First-principles data

With r²SCAN, we obtain for HfOsP [P-62m] a cell volume per atom of 15.0 Å³ per atom.
Calculations on AgAlGeSe4 [I-4] with r2SCAN+rVV10 yield a cell volume per atom of 24.8 Å³ per atom.
With r2SCAN+rVV10, we obtain for Tl6SeCl4 [P4/mnc] a cell volume per atom of 29.2 Å³ per atom.
With r²SCAN, we obtain for Sc2(CN2)3 [P6/mmm] a cell volume per atom of 15.0 Å³ per atom.
Calculations on ThTc2 [Fd-3m] with r²SCAN yield a cell volume per atom of 19.4 Å³ per atom.
With r²SCAN, we obtain for Ba3Ti3O6(BO3)2 [P31m] a cell volume per atom of 12.9 Å³ per atom. Experiment gives Ba3Ti3O6(BO3)2 (P-62m) a volume of 13.03 Å³/atom (diffraction).
With r²SCAN, we obtain for monoclinic ZrO2 [P21/c] a cell volume per atom of 11.8 Å³ per atom. Experimentally, it has a volume of 11.88 Å³/atom (diffraction).
Calculations on Rb2PbF4 [Pnma] with r²SCAN yield a cell volume per atom of 21.1 Å³ per atom.
With r²SCAN, we obtain for K3SbS4 [I-43m] a cell volume per atom of 29.1 Å³ per atom. As measured, K3SbS4 (Cmc21) has a volume of 29.12 Å³/atom (diffraction).
Calculations on CaBiBr2 [R-3m] with rev-vdW-DF2 yield a cell volume per atom of 34.7 Å³ per atom.
With DFT-LDA, we obtain for NiTl [P6/mmm] a cell volume per atom of 17.1 Å³ per atom.
With HSE, we obtain for CdTaSbO6 [P312] a cell volume per atom of 12.9 Å³ per atom.